Computed values

MgAl2Si2 [P-3m1]
functional: r2SCAN+rVV10
B_0: 71 GPa

Ba3Al6Si2O16 [C2, no. 5], (010) surface plane
functional: DFT-r2SCAN
remark: may be polar
specific surface energy: 1.4 J m-2

TiTaCN [P4/mmm], (001) surface
functional: DFT-r2SCAN
specific surface energy: 1.6 J m-2

pyrophyllite dehydroxylate (Al2Si4O11)
functional: r2SCAN+D4
volume: 13 Å^3/atom
lab value: volume 13.02 Å³/atom (diffraction)

MgAl7O [P4/nmm]
functional: DFT-r2SCAN
B_0: 61 GPa

LaAcAs2 [P4/mmm, no. 123], temperature: 300
functional: Boltzmann equation in PET-MAD, on a structure that the potential relaxed and DFT didn't
mean lattice thermal conductivity κ_L at 300 K (BTE, machine learning potential): 8.80 W/(m·K)
lattice thermal conductivity along the most conductive direction at 300 K from the Boltzmann transport equation with a machine-learned potential: 8.88 W/(m·K)
κ_L along the lowest-κ direction at 300 K (MLIP, BTE): 8.62 W/(m·K)
κ_L anisotropy (max/min) at 300 K from the phonon BTE with an ML potential: 1.03
mean lattice contribution to the thermal conductivity at 300 K with all elements monoisotopic (Boltzmann equation, machine-learnt potential): 8.80 W/(m·K)
mode-averaged relative phonon linewidth ⟨Γ/ω⟩ (MLFF + BTE, 300 K): 0.90 %

tetragonal palladium oxide, (100) surface plane
functional: DFT-r2SCAN
specific surface energy: 1.3 J m-2

BaSbSe2F [Pmn2_1, no. 31]
functional: r2SCAN+rVV10
volume: 27 Å^3/atom
lab value: BaSbSe2F (P-1): volume 26.88 Å³/atom (293 K, diffraction)

CuTa3O8 [P-1, no. 2]
functional: DFT-HSE06
calculated band gap E_g: 2.1 eV

pyrite-type tin dioxide
functional: DFT-r2SCAN
elastic shear modulus: 117 GPa
Young's modulus (Y): 301 GPa
lab value: SnO2 (P42/mnm): Young's modulus 263 GPa (298 K); SnO2 (cassiterite (rutile structure), P42/mnm): shear modulus 101.8 GPa (298 K, isotropic average)

Ba2Au3Zn [Fmmm]
functional: DFT-r2SCAN
width of the photon-energy range with indefinite permittivity: 0.00 eV
chroma C*: 7
CIELAB lightness: 77
colour coordinate a*: -3
CIE b*: 6
minimum plasma energy over polarizations: 3.05 eV

W2B (ditungsten boride) [I4/m, no. 87], non-spin-polarized
functional: DFT-r2SCAN
enthalpy of formation: -0.3 eV per atom
lab value: W2B (tetragonal, I4/mcm): formation enthalpy -66.9 kJ/mol (298 K)

CsAgSiTe3 [Cmme, no. 67]
functional: r2SCAN+rVV10
magnetization M: 0.0 μ_B/atom

Ni15Zn4As [P4/mmm], (103) surface
functional: DFT-r2SCAN
specific surface energy: 2.2 J m-2

WSe2 (tungsten diselenide) [P6_3/mmc, no. 194]
functional: DFT-r2SCAN
electron-phonon coupling strength calculated with r2SCAN for 0.05 added electrons per atom: 0.44
α²F-weighted log-average phonon energy from r2SCAN with 0.05 excess electrons per atom: 12.7 meV
r2SCAN-based critical temperature for superconductivity in anisotropic theory under n-type doping of 0.05 electrons per atom: 1.0 K
superconducting critical temperature T_c with 0.05 added electrons per atom in r2SCAN: 1.0 K

Sr2HfNbO6 [P2_1/c, no. 14]
functional: r2SCAN+rVV10
density ρ: 6.79 g/cm3
energy above the convex hull of competing phases: 40 meV atom⁻¹
atomisation energy per atom: 6.84 eV per atom
D(E_F): 0.21 per eV per atom